Calculated properties

## Li5OBr3 (space group #25)
PBE results
mean atomic volume: 18.1 Å^3/atom

## SrHfN2 (space group P4/nmm)
r2SCAN results
mean atomic volume: 16.7 Å^3/atom

## lutetium germanide (Lu3Ge4) (space group #63)
r2SCAN results
mean atomic volume: 20.6 Å^3/atom

## rhenium technetium telluride (ReTcTe4) (space group #2)
r²SCAN+rVV10 results
mean atomic volume: 25.6 Å^3/atom

## cesium silver palladium chloride (Cs2AgPdCl5) (space group #123)
r2SCAN results
mean atomic volume: 30.0 Å^3/atom

## thallium praseodymium mercury telluride (TlPrHgTe3) (space group #186)
r²SCAN+rVV10 results
mean atomic volume: 35.9 Å^3/atom

## tantalum ruthenium boride (Ta5RuB4) (space group #59)
PBE results
mean atomic volume: 12.3 Å^3/atom

## CaLu2HfO6 (space group P21)
r²SCANh results
mean atomic volume: 12.4 Å^3/atom

## antimony sulfide bromide (space group #62)
PBE results
mean atomic volume: 31.1 Å^3/atom
measured: volume = 26.01 Å³/atom (diffraction)

## lanthanum iridium antimonide (LaIr2Sb2) (space group #129)
r2SCAN results
mean atomic volume: 21.9 Å^3/atom

## chromium tungsten molybdenum oxide (CrWMoO6) (space group #149)
r2SCAN results
mean atomic volume: 10.5 Å^3/atom

## Cs2SiS3 (space group #12)
r²SCAN+rVV10 results
mean atomic volume: 32.5 Å^3/atom